DFT results

With HSE06+D3(BJ), we obtain for a sheet of alpha-ZrNCl [Pmmn] (2 layers) an ionization energy of 7.19 eV. Calculations on H incorporated on the O sublattice (HO) (5-fold site) in Ba2LaNbO6 [C2/m, #12] (1 of 24 replaced) with DFT-PBEsol yield a theoretical widest gap near the Fermi level of 3.217 eV and a theoretical gap between filled and empty levels of 0.000 eV. With PET-MAD-S 1.6 (machine-learned potential), we obtain for I incorporated on the Se sublattice (ISe) in famatinite-type Cu3AsSe4 (1 of 16 replaced) a substitution energy of 0.32 eV. With PET-MAD-S 1.6 (machine-learned potential), we obtain for the neutral Ga vacancy (VGa) in La5Pd2Ga [Fmmm, #69] (32-atom supercell, referenced to the pure elements) a formation energy of 2.14 eV. With DFT-PBEsol, we obtain for a (110)-oriented film of FePd2Zn (roughly 8 angstroms thick) a work function of 4.72 eV. With DFT-PBEsol, we obtain for the CsCl-type potassium fluoride(110) surface (film thickness 13.5 Å) an electron affinity of 0.69 eV. Calculations on Heusler MnPd2Sn with hybrid DFT (HSE06) yield a density of states within about 0.2 eV of the Fermi level of 0.303 states/eV per atom, a spin polarisation near the Fermi level of -6.85 % and a largest spin moment on one atom of 4.490 μB. Experimentally, it has an ordered moment of 4.2 μB (for Mn). Calculations on C incorporated on the N sublattice (CN) (next to 4 Sc and 2 Zr) in Sc3ZrN4 [Cmmm, #65] (1 of 16 replaced) with hybrid DFT (HSE06) yield a density of states within about 0.4 eV of the Fermi level of 0.114 states/eV per atom. With rMS-RPBEl, we obtain for the ordered Ga0.5Al0.5As0.25Sb0.75(010) surface [Cm, #8] (film thickness 10.7 Å) an electron affinity of 4.05 eV. Calculations on BaSr3Cu2As2O2 [Pm] with DFT-PBEsol (remark: doubtful) yield a mean electronic relative permittivity of 9.269 and a long-wavelength refractive index (mean over directions) of 3.045. With MACE-MPA-0 (machine-learned potential), we obtain for the neutral In vacancy (VIn) (site 4 of 6) in ordered In0.75Ga0.125Al0.125N [Cm, #8] (32-atom supercell, referenced to the pure elements) a formation energy of 4.91 eV. With SOGGA11, we obtain for the neutral Cu vacancy (VCu) in Mg3Y2Cu [R-3m, #166] (24-atom supercell, referenced to the pure elements) a formation energy of 0.92 eV. With hybrid DFT (HSE06), we obtain for the CsBi2F7(100) surface [Cmmm, #65] (film thickness 10.9 Å) a theoretical smallest direct gap of 4.877 eV. With PBEsol+D3(BJ), we obtain for Cd6S2Se3Te [P31m, #157] (remark: doubtful: it includes the strain energy of another functional's geometry) a formation energy of -0.48 eV per atom. Calculations on the CdGaNO(100) surface [Pca21, #29] (film thickness 11.6 Å) with DFT-PBEsol yield an ionization energy of 5.52 eV. With SevenNet-l3i5+D3(BJ) (machine-learned potential), we obtain for AgHg3SbO6 [R-3c] a volume of 15.5 Å³ per atom. In experiments on it, the volume is 15.32 Å³/atom (293 K, diffraction). With hybrid DFT (HSE06), we obtain for ordered Sn0.25Ge0.5Si0.25Se2 [P-4, #81] a lattice constant a of 6.030 Å and a lattice constant c of 9.681 Å. Calculations on Hf incorporated on the Zr sublattice (HfZr) in Zr2Ni2GeSb [Fdd2, #43] (1 of 8 replaced) with AM05 (remark: doubtful: it includes the strain energy of another functional's geometry) yield a substitution energy of 0.20 eV. With DFT (LDA), we obtain for a (100)-oriented film of ZrTiAg (thickness ≈ 9 Å, Li substituted for the outermost Ag) a density of states within about 0.2 eV of the Fermi level of 1.222 states/eV per atom, a spin polarisation near the Fermi level of 8.23 % and a largest spin moment on one atom of 0.983 μB. With DFT-PBEsol, we obtain for Pt3Pd2Zn4 [P-3m1, #164] a density of states within about 0.2 eV of the Fermi level of 0.276 states/eV per atom. With DFT (r2SCAN), we obtain for ZrFeCo2 [C2/m, #12] a lattice constant a of 8.563 Å, a lattice constant b of 4.944 Å and a lattice constant c of 8.254 Å. Calculations on stannite-type Cu2HgGeS4 with DFT (r2SCAN) yield a volume of 19.9 Å³ per atom. Measurements on it find a volume of 19.84 Å³/atom (diffraction). Calculations on CaMg5Cu2 [Immm, #71] with DFT (r2SCAN) yield a density of states within about 0.2 eV of the Fermi level of 0.447 states/eV per atom. Calculations on ordered BaSe0.25S0.25Te0.5 [Pmm2, #25] with SCAN yield a volume of 39.2 Å³ per atom. Calculations on a (101)-oriented film of Mn2Co4Ga2C (around 8 Å in thickness, indices relative to the ordered structure's axes) with DFT-PBEsol yield a density of states within about 0.2 eV of the Fermi level of 0.905 states/eV per atom, a spin polarisation near the Fermi level of -13.94 % and a largest spin moment on one atom of 2.756 μB. With PET-MAD-S 1.6 (machine-learned potential), we obtain for the WRuB4(11-20) surface [P-6m2, #187] (film thickness 7.3 Å) a surface energy of 3.48 J/m². Calculations on PuIn [P4/mmm, #123] with r2SCAN+SOC yield a magnetic moment of 2.77 μB per atom. With DFT (r2SCAN), we obtain for neutral Au on the Ni site (AuNi) in RhNiAuIn [F-43m, #216] (supercell size: 32 atoms) a density of states within about 0.4 eV of the Fermi level of 0.510 states/eV per atom. With hybrid DFT (HSE06), we obtain for Sr3Hf2O7 [Ccce, #68] a theoretical widest gap near the Fermi level of 5.710 eV and a theoretical gap between filled and empty levels of 5.710 eV. Calculations on a neutral Se vacancy (6-fold site) in Cs2ZrSe3 [Cmcm] (24-atom cell, from the pure elements) with DFT-PBEsol yield a formation energy of 3.38 eV. With hybrid DFT (HSE06), we obtain for a neutral Se vacancy in NaLaSe2 [R-3m] (52-atom cell) (remark: doubtful: a hybrid seldom loses a moment, so this one has probably kept a false state from its start) a theoretical widest gap near the Fermi level of 2.747 eV, a net spin moment of the cell of 0.000 μB and a largest spin moment on one atom of 0.016 μB. With vdW-DF2, we obtain for W incorporated on the Sc sublattice (WSc) (next to 2 As and 3 S) in Sc8As4S3 [C2/m, #12] (1 of 16 replaced) a density of states within about 0.4 eV of the Fermi level of 0.477 states/eV per atom.